monoclinic Sn2Hg3CdSi2P8 (C2, #5) by DFT (PBEsol) -> mean atomic volume 23 Å³ per atom
cubic RhKRb2F6 (Fm-3m, #225) by SevenNet-l3i5+D3(BJ) (machine-learned potential) -> mean atomic volume 18 Å³ per atom; vs experiment: volume = 17.48 Å³/atom (diffraction)